Simulation summary

Compound  Space group  System  Method  Remark  Result  measured
In2Ga2AlP2As3  Cm  -  r²SCAN  -  me* 0.08 m₀  -
pyrite-type NiS2  Pa-3, No. 205  (0 0 1) slab, 5.5 Å thick film  PET-OMat-S (machine-learned potential)  -  surface energy σ 0.21 J m⁻²  -
YLuB4C4  P4/m  -  GGA-PBEsol  -  mean density of states in a window of roughly ±0.4 eV centred on EF 0.161 states/eV per atom; G_Hill 132.2 GPa; Young's modulus (Voigt–Reuss–Hill average) 321.8 GPa; max. Γ phonon freq. (computed cell) 1370 1/cm; mixing enthalpy with respect to P4/mbm YB2C2 and P4/mbm LuB2C2 2.339 meV atom⁻¹; ν (Hill average) 0.217  -
triclinic Bi3SbSe3Te3  P1, No. 1  Ti(Bi) center (site 1 of 3), 1 in every 9 substituted  B3LYP  -  theoretical maximum gap around the Fermi energy 1.407 eV; theoretical energy of the lowest unoccupied state relative to the highest occupied state 1.407 eV; total spin moment per cell 1 Bohr magnetons; maximum local spin moment 0.857 Bohr magnetons  -
orthorhombic Al6Co  Immm, No. 71  -  GGA-PBE  without LO-TO splitting  maximum zone-center phonon frequency (no LO-TO splitting) 415 1/cm  -
CuO  P42/mmc  -  GGA-PBE  -  V/N 11.2 Å3/atom  CuO (C2/c): volume 10.11 Å³/atom (diffraction)
β-TiCl3  -  neutral Cl(i) center, periodic cell with 24 atoms  PBE+D3(BJ)  -  displacement d_max of the most displaced host atom 1.897 Å  -
θ-TaN  P-6m2  neutral H interstitial, 36-atom cell  GGA-PBEsol  -  mean density of states in a window of roughly ±0.4 eV centred on EF 0.072 states/eV per atom  -
orthorhombic Al2GaP3  Imm2, No. 44  Si(P) center (next to 2 Al and 2 Ga), 1 in every 15 substituted  GGA-PBEsol  -  lattice constant a 3.871 Å; lattice constant b 11.58 Å; unit cell dimension c 5.491 Å; ⟨d⟩ from the doped site to its 4 NNs 2.400 Å; volume change per atom 0.745 %  -
ZrSi2  Cmcm  neutral Zr vacancy, 30-atom cell  r²SCAN  -  average outward relaxation of the first-neighbor shell around the defect -0.114 Å; displacement d_max of the most displaced host atom 0.185 Å  -
Mg2Zn  P-62m  (10-10) surface, 18.5 Å film  GGA-PBE  -  electron work function 3.54 eV  -
orthorhombic ZnGaInO4  Imma, No. 74  -  r²SCAN  -  lattice constant a 6.029 Å; lattice constant b 6.185 Å; unit cell dimension c 8.640 Å  -
monoclinic InY3O6  Pc, No. 7  -  GGA-PBEsol  -  E_form -3.08 eV atom⁻¹  -
hexagonal Mo2WNbSe8  P-6m2, No. 187  S(Se) center (site 4 of 4), 1 in every 24 substituted  r²SCAN+D3(BJ)  -  energy of substitution -0.48 eV  -
GeSSe  -  two-dimensional (2D) nanosheet  GGA-PBE  -  lattice constant a 3.538 Å; thickness excluding van der Waals radii 2.907 Å  -
rhombohedral ordered Sn0.1Ge0.9  R3m, No. 160  In(Sn) center, 1 in every 4 substituted  GGA-PBE  doubtful: it includes the strain energy of another functional's geometry  energy of substitution 0.20 eV  -